First-principles data

* rorisite (CaFCl) (space group No. 129): PET-OMAD-S+D3(BJ) (machine-learned potential) atomic volume 16.1 Å³/atom; vs lab value: volume = 17.23 Å³/atom (diffraction)